DFT results

Within optB88-vdW, Cr2Ir (Fd-3m) (remark: doubtful: it includes the strain energy of another functional's geometry) is found to have a ΔEf of -0.12 eV atom⁻¹.
LaNi4Ga2Al (R-3m) was studied in MS-PBEl (remark: doubtful: it includes the strain energy of another functional's geometry), where its ΔEf equals -0.51 eV atom⁻¹.
Sc2MnCuIn4 (No. 38) was studied in DFT (LDA) (remark: doubtful: it includes the strain energy of another functional's geometry), where its ΔEf equals -0.18 eV atom⁻¹.
Within r²SCAN+D3(BJ), TaVW6S12Se4 (No. 44) (remark: doubtful: it includes the strain energy of another functional's geometry) is found to have a ΔEf of -0.93 eV atom⁻¹.
Within DFT-r2SCAN, In6GaP2Sb5 (No. 160) is found to have a ΔEf of -0.20 eV atom⁻¹.
Within DFT-HSE06, AuAlSiSe4 (No. 82) is found to have a ΔEf of -0.56 eV atom⁻¹.
BeZnSeTe (No. 160) was studied in RPA@r²SCAN (remark: doubtful: it includes the strain energy of another functional's geometry), where its ΔEf equals -0.75 eV atom⁻¹.
TiSb (No. 198) was studied in optB88-vdW (remark: doubtful: it includes the strain energy of another functional's geometry), where its ΔEf equals -0.34 eV atom⁻¹. Experimentally, TiSb (P63/mmc) has a formation enthalpy of -127 kJ/mol, or -0.656 eV per atom (give or take 0.025, at 298 K, by direct synthesis calorimetry).
Within GAM, RaIrPtO6 (P-31m) is found to have a ΔEf of -0.86 eV atom⁻¹.
KPdAu3C6N6 (No. 149) was studied in DFT-PBEsol (remark: doubtful: a missing or small moment may come from starting with too little spin, or none), where its ΔEf equals 0.41 eV atom⁻¹.
InCo4NiSe8 (No. 216) was studied in DFT-PBEsol, where its ΔEf equals -0.33 eV atom⁻¹.
Within DFT-HSE06, Cs2NaInClF5 (No. 107) is found to have a ΔEf of -2.64 eV atom⁻¹.
Sc3Pt2Ga (No. 71) was studied in SevenNet-0 (machine-learned potential), where its ΔEf equals -1.08 eV atom⁻¹.
Cd4Hg2SeTe5 (No. 8) was studied in DFT-PBEsol, where its ΔEf equals -0.31 eV atom⁻¹.
Within DFT-HSE06, TiBi2Sb (No. 36) is found to have a ΔEf of -0.10 eV atom⁻¹.
BaZrTiO5 (C2/c) was studied in DFT-r2SCAN, where its ΔEf equals -3.54 eV atom⁻¹.
BaSrPt2Ge6 (No. 38) was studied in DFT-HSE06, where its ΔEf equals -0.68 eV atom⁻¹.
Within DFT-PBEsol, half-Heusler TiCoAs (No. 216) is found to have a ΔEf of -0.91 eV atom⁻¹.
Within DFT-HSE06, NaInAsH (No. 186) is found to have a ΔEf of -0.33 eV atom⁻¹.
Within PET-MAD-S 1.6 (machine-learned potential), Sn7Ge5Si2 (No. 8) is found to have a ΔEf of 0.07 eV atom⁻¹.
Hf2Sn3S4Se6 (P3m1) was studied in r²SCAN+D3(BJ), where its ΔEf equals -0.97 eV atom⁻¹.
MnFe5Ni2 (No. 47) was studied in MACE-MPA-0 (machine-learned potential), where its ΔEf equals 0.03 eV atom⁻¹.
Ca2ZnO3 (No. 164) was studied in DFT-r2SCAN, where its ΔEf equals -2.64 eV atom⁻¹.
Within SOGGA11, FeCoSi (P3m1) (remark: doubtful: it includes the strain energy of another functional's geometry) is found to have a ΔEf of -0.24 eV atom⁻¹.